DFT results

Formula	Space group	Case	Method	Result	lab value
iron silicide (FeSi2)	#136	on the lattice of FeGe2	HSE06	theoretical minimum vertical band gap 1.755 eV	unstrained FeSi2 (beta-FeSi2, Cmce): smallest direct gap = 0.89 eV (single crystal, 80 K, photoconductivity)
Zn4SeTe3	P3m1	-	PET-OMat-S (machine-learned potential)	lowest optical phonon frequency at Γ (imaginary shown as negative) 32.07 1/cm; direction-averaged lattice contribution to the thermal conductivity at 300 K 7.265 W/m-K; phonon thermal conductivity perpendicular to the c-axis at 300 K 7.559 W/m-K; c-axis lattice thermal conductivity at 300 K 6.676 W/m-K; isotopically pure lattice thermal conductivity κ_pure at 300 K, averaged over x, y and z 7.472 W/m-K	-